Computed values

1. Pt3 Se4 Te2, nanosheet, biaxially strained in plane by -1%: PBEsol DOS near E_F (about ±0.2 eV) 0.269 states/eV per atom, strain energy 2.600 meV/atom, average in-plane stress σ_2D (+ tensile, − compressive) -2.676 N/m
2. rhombohedral Mo1 Re1 S4 (space group R3m, #160), P = 6 GPa: LDA DOS near E_F (about ±0.2 eV) 0.643 states/eV per atom
3. hexagonal Co4 Dy1 Fe1 (space group P-6m2, #187), +1% (0001) biaxial strain, out-of-plane dimension fixed: PBEsol DOS near E_F (about ±0.2 eV) 2.083 states/eV per atom, spin polarisation in the vicinity of the Fermi level -81.50 %, maximum site-projected spin moment 4.584 μB, strain energy 2.833 meV/atom, average in-plane stress (σ_xx + σ_yy)/2 (tensile > 0) 3.221 GPa
4. LaGa2 (space group P6/mmm), on the lattice of LaCu2: PBE DOS near E_F (about ±0.2 eV) 0.614 states/eV per atom, Fermi-surface average of v_F 4.374 10⁵ m/s
5. orthorhombic Ag5 Cu1 Sn2 (space group Immm, #71), +2.4% (010) biaxial strain, out-of-plane dimension fixed: PBE DOS near E_F (about ±0.2 eV) 0.341 states/eV per atom, strain energy 9.215 meV/atom, average in-plane stress (σ_xx + σ_yy)/2 (tensile > 0) 2.867 GPa
6. S1 Te1 V1, nanosheet: PBE DOS near E_F (about ±0.2 eV) 0.512 states/eV per atom, spin polarisation in the vicinity of the Fermi level -49.57 %, maximum site-projected spin moment 0.608 μB
7. beta-Sn (space group I4_1/amd, #141): LAK DOS near E_F (about ±0.2 eV) 0.474 states/eV per atom, Fermi-surface average of v_F 12.76 10⁵ m/s, polarization-averaged intraband plasma energy 8.623 eV, Drude ħω_p (ab-plane component) 8.916 eV, Drude ħω_p (c-axis component) 8.004 eV, product of resistivity and electron mean free path, averaged over directions 9.132 10⁻¹⁶ Ω m²
8. monoclinic Al1 As1 Ga3 N2 P1 (space group Cm, #8), -0.75% (010) biaxial strain: vdW-DF-cx (remark: doubtful) DOS near E_F (about ±0.2 eV) 0.077 states/eV per atom
9. TiReS2Se2 (space group P3m1), on the lattice of SnReS2Se2: rev-vdW-DF2 DOS near E_F (about ±0.2 eV) 0.715 states/eV per atom, spin polarisation in the vicinity of the Fermi level 18.93 %, maximum site-projected spin moment 0.123 μB
10. orthorhombic Al6 Ir2 Pt1 (space group Pmmm, #47): PBE DOS near E_F (about ±0.2 eV) 0.396 states/eV per atom
11. cubic LaFeO3 (space group Pm-3m, #221): PBE DOS near E_F (about ±0.2 eV) 0.487 states/eV per atom, spin polarisation in the vicinity of the Fermi level -56.18 %, maximum site-projected spin moment 2.700 μB; vs experimental value: LaFeO3 (Pnma): ordered moment = 4.6 μB (for Fe)
12. Sn3Si5 (space group R3m), on the lattice of Ge3Si5: WC DOS near E_F (about ±0.2 eV) 0.105 states/eV per atom
13. rhombohedral Ag5 Br2 N1 (space group R-3m, #166): PBE DOS near E_F (about ±0.2 eV) 0.208 states/eV per atom
14. trigonal Co1 Cu1 In1 (space group P3m1, #156), +1% (0001) biaxial strain: LDA DOS near E_F (about ±0.2 eV) 0.747 states/eV per atom, strain energy 2.663 meV/atom, average in-plane stress (σ_xx + σ_yy)/2 (tensile > 0) 3.327 GPa
15. CsCl-type CoAl: PBEsol DOS near E_F (about ±0.2 eV) 0.408 states/eV per atom, Fermi-surface average of v_F 2.905 10⁵ m/s
16. trigonal Nb1 Re1 S2 Se2 (space group P3m1, #156): LDA DOS near E_F (about ±0.2 eV) 0.755 states/eV per atom
17. monoclinic Co1 Mn1 S2 Te2 (space group Pm, #6), +3.6% (001) biaxial strain: AM05 DOS near E_F (about ±0.2 eV) 0.699 states/eV per atom, spin polarisation in the vicinity of the Fermi level 11.02 %, maximum site-projected spin moment 2.836 μB
18. rhombohedral O6 Sr1 Ti3 (space group R32, #155): revPBE DOS near E_F (about ±0.2 eV) 0.483 states/eV per atom, spin polarisation in the vicinity of the Fermi level 94.31 %, maximum site-projected spin moment 1.011 μB
19. cubic Co1 Fe1 Ru1 Si1 (space group F-43m, #216): LDA DOS near E_F (about ±0.2 eV) 0.701 states/eV per atom, Fermi-surface average of v_F 2.440 10⁵ m/s, spin polarisation in the vicinity of the Fermi level -46.69 %, maximum site-projected spin moment 2.627 μB
20. cubic Laves phase CaPd2: PBE DOS near E_F (about ±0.2 eV) 0.573 states/eV per atom
21. hexagonal Bi1 C2 Ga1 Ti4 (space group P-6m2, #187), uniaxially strained by -0.75% along [0001]: r2SCAN DOS near E_F (about ±0.2 eV) 0.442 states/eV per atom
22. PdAs2 (space group I4/mmm): vdW-DF-cx DOS near E_F (about ±0.2 eV) 0.429 states/eV per atom, Fermi-surface average of v_F 7.744 10⁵ m/s
23. tetragonal Fe1 In1 Li2 O4 (space group I-4m2, #119), [100]–[001] shear strain: +3.6%: PBE DOS near E_F (about ±0.2 eV) 0.494 states/eV per atom, spin polarisation in the vicinity of the Fermi level -39.37 %, maximum site-projected spin moment 3.518 μB
24. C15 SrIr2, uniaxially strained by -1.2% along [111]: optB88-vdW (remark: doubtful: the average over energy may be far from the value at the Fermi level itself, and can even change the other way) DOS near E_F (about ±0.2 eV) 1.032 states/eV per atom
25. orthorhombic Al2 Mg1 (space group Cmcm, #63), in the InAl2 lattice: WC DOS near E_F (about ±0.2 eV) 0.407 states/eV per atom
26. rock-salt YSe, -3% (001) biaxial strain, out-of-plane dimension fixed: PBEsol DOS near E_F (about ±0.2 eV) 0.449 states/eV per atom, Fermi-surface average of v_F 8.964 10⁵ m/s, strain energy 35.82 meV/atom, average in-plane stress (σ_xx + σ_yy)/2 (tensile > 0) -8.867 GPa
27. tetragonal Ag1 Co1 Cu6 (space group P4/mmm, #123), -2% (001) biaxial strain: PBE (remark: doubtful) DOS near E_F (about ±0.2 eV) 0.599 states/eV per atom, average in-plane stress (σ_xx + σ_yy)/2 (tensile > 0) -2.772 GPa
28. trigonal Mo1 Nb1 S2 Se2 (space group P3m1, #156), -1.6% (0001) biaxial strain: PBEsol DOS near E_F (about ±0.2 eV) 0.459 states/eV per atom
29. CuScSbCl (space group R3m): r2SCAN+D3(BJ)-ATM (remark: doubtful) DOS near E_F (about ±0.2 eV) 0.259 states/eV per atom
30. tetragonal Cs1 Mn2 P2 (space group I4/mmm, #139), -1.6% (001) biaxial strain: PBEsol DOS near E_F (about ±0.2 eV) 0.670 states/eV per atom, spin polarisation in the vicinity of the Fermi level -59.10 %, maximum site-projected spin moment 1.726 μB, strain energy 4.546 meV/atom, average in-plane stress (σ_xx + σ_yy)/2 (tensile > 0) -2.018 GPa; vs experimental value: unstrained Cs1 Mn2 P2 (I4/mmm): ordered moment = 2.94 μB (for Mn, 3.5 K, neutron powder diffraction)
31. TaNb (space group Cmmm), on the lattice of TaMo: WC DOS near E_F (about ±0.2 eV) 1.286 states/eV per atom, Fermi-surface average of v_F 5.725 10⁵ m/s
32. orthorhombic Ag1 Nb1 (space group Cmmm, #65): PBEsol DOS near E_F (about ±0.2 eV) 0.945 states/eV per atom, Fermi-surface average of v_F 5.333 10⁵ m/s